Calculations on YTiN2 (P4/n) with DFT-r2SCAN yield an average volume per atom of 12.4 Å3/atom.

With DFT-r2SCAN, we obtain for DyZr3N2 (R-3m) (no spin) an average volume per atom of 17.0 Å3/atom.

With r²SCAN+rVV10, we obtain for monoclinic CuSe (cupric selenide) (P21/c) an average volume per atom of 18.6 Å3/atom. Experimentally, CuSe (P63/mmc) has a volume of 19.31 Å³/atom (diffraction).

With DFT-r2SCAN, we obtain for triclinic ZnNbF6 (P-1) an average volume per atom of 13.7 Å3/atom.

Calculations on orthorhombic SrW5Si3 (Pmma) (non-spin-polarized) with DFT-r2SCAN yield an average volume per atom of 17.8 Å3/atom.

Calculations on orthorhombic InGaV2O6 (Pna21) with r²SCAN+U yield an average volume per atom of 11.3 Å3/atom.

With DFT-r2SCAN, we obtain for tetragonal TiNbWAu (P4/nmm) an average volume per atom of 16.9 Å3/atom.

Calculations on orthorhombic SrZr2O5 (Cmcm) with DFT-r2SCAN yield an average volume per atom of 15.6 Å3/atom.

With r²SCAN+U, we obtain for TiO2-II (Pbcn) an average volume per atom of 10.3 Å3/atom. Measurements on TiO2 (P42/mnm) find a volume of 10.39 Å³/atom (diffraction).

Calculations on triclinic TiAsO3 (P-1) with r²SCAN+U+rVV10 yield an average volume per atom of 13.7 Å3/atom.

Calculations on tetragonal Mn3InGaAs4 (P-42m) with r²SCAN+rVV10 yield an average volume per atom of 22.9 Å3/atom.

With r²SCAN+rVV10, we obtain for monoclinic InMoO6 (P21/m) an average volume per atom of 14.7 Å3/atom.

Calculations on monoclinic SrMo2O6 (P21/m) with DFT-r2SCAN yield an average volume per atom of 14.5 Å3/atom.

Calculations on triclinic Bi2TaO5 (P-1) with r²SCAN+rVV10 yield an average volume per atom of 15.2 Å3/atom.

Calculations on rhombohedral Mg2AlNbO6 (R3) with DFT-r2SCAN yield an average volume per atom of 10.1 Å3/atom.

Calculations on orthorhombic ordered Ge0.5Si0.5Se2 (I222) with r²SCAN+rVV10 yield an average volume per atom of 28.5 Å3/atom.